Simulation summary

Mg2SnS4 in I-42m, (100) plane strained biaxially by +3.6% by HSE06 => cell volume per atom 26.2 Å^3/atom
LaLuAl2O6 in P4/mmm, 3 GPa by PBEsol => cell volume per atom 10.1 Å^3/atom
TaCr7 in I4/mmm, 6 GPa by TM => cell volume per atom 11.8 Å^3/atom
Cs2PbTe2 in Ibam, (001) plane strained biaxially by +2.4% by PET-MAD-S 1.6 (machine-learned potential) => cell volume per atom 52.8 Å^3/atom
Pb2Mg2SSe3 in P4mm, 1.5 GPa by SevenNet-l3i5 (machine-learned potential) => cell volume per atom 24.5 Å^3/atom
InGa2AlAs4 in Pm, [100] axis strained uniaxially by -1.5% by r2SCAN => cell volume per atom 24.0 Å^3/atom
Hf3Co2Pt2Si5 in Pmm2 by BEEF-vdW => cell volume per atom 16.8 Å^3/atom
SrSnS3 in Pm-3m by TM => cell volume per atom 24.7 Å^3/atom
Pd5Ag2As in I4/mmm by MACE-MPA-0 (machine-learned potential) (remark: doubtful: it relaxed to a cell whose proportions differ from the given one's by over 8%) => cell volume per atom 16.0 Å^3/atom
Mn6ZnSn in Pm by MACE-MPA-0 (machine-learned potential) (remark: doubtful) => cell volume per atom 13.3 Å^3/atom
PdPt in Cmmm by PET-OMat-S (machine-learned potential) => cell volume per atom 15.6 Å^3/atom
BaSrMgH6 in P3m1 by PET-MAD-S 1.6 (machine-learned potential) => cell volume per atom 13.1 Å^3/atom
Nb2WSe6 in C2/m by HSE06+D3(BJ) => cell volume per atom 20.2 Å^3/atom
Mg2PtO4 in Cmmm by PBEsol => cell volume per atom 11.1 Å^3/atom
WMn2Ge in P4/mmm by WC => cell volume per atom 12.5 Å^3/atom
La4BiAs2Te in Cmmm by PBEsol => cell volume per atom 31.3 Å^3/atom
ordered PtGe1.5Si0.5 in Aem2 by r2SCAN => cell volume per atom 17.0 Å^3/atom
TiSi3O8 in P2/m, (001) plane strained biaxially by +1% by PBEsol => cell volume per atom 8.6 Å^3/atom
Hg3SnZnTe5 in R3m by PET-OMat-S (machine-learned potential) => cell volume per atom 28.9 Å^3/atom
Ta5Zr2 in I4/mmm by PET-OMAD-S (machine-learned potential) => cell volume per atom 18.9 Å^3/atom
NaAlSi in P4/nmm, (001) plane strained biaxially by +2% by PBEsol+D3(BJ) => cell volume per atom 20.1 Å^3/atom; vs lab value: unstrained NaAlSi (P4/nmm): volume = 21.03 Å³/atom (diffraction)
FeWP2 in P-6m2 by MACE-MPA-0 (machine-learned potential) => cell volume per atom 12.9 Å^3/atom
ordered MoS0.5Se1.5 in P21/m by PET-OMAD-S+D3(BJ) (machine-learned potential) => cell volume per atom 18.1 Å^3/atom
C10H4F2O2S in Pnma by PET-OMAD-S+D3(BJ) (machine-learned potential) => cell volume per atom 10.8 Å^3/atom; vs lab value: volume = 11.22 Å³/atom (120 K, diffraction)
Mn5Zn in Cmmm by PET-OMat-S (machine-learned potential) => cell volume per atom 11.9 Å^3/atom
Cr2TaMoC4 in Pmm2, [010] axis strained uniaxially by +0.75% by MACE-MPA-0 (machine-learned potential) => cell volume per atom 9.7 Å^3/atom
AuIn2 in Pnma, (010) plane strained biaxially by -1% by r2SCAN => cell volume per atom 22.4 Å^3/atom; vs lab value: unstrained AuIn2 (Fm-3m): volume = 22.91 Å³/atom (diffraction)
ordered InP0.6Sb0.4 in Imm2, (001) plane strained biaxially by +1.5% by PET-MAD-S 1.6 (machine-learned potential) => cell volume per atom 29.4 Å^3/atom
CuNi4Al5 in P3m1, at 2 GPa by EAM (force field) (remark: doubtful: it relaxed to a cell whose proportions differ from the given one's by over 8%) => cell volume per atom 13.4 Å^3/atom
La2InTe in R-3m by r2SCAN => cell volume per atom 35.1 Å^3/atom
Mg4HgPbSe4Te2 in Cm, (010) plane strained biaxially by +1.5% by PBEsol => cell volume per atom 30.6 Å^3/atom
Ca3PtCu in P21/m by r2SCAN => cell volume per atom 25.3 Å^3/atom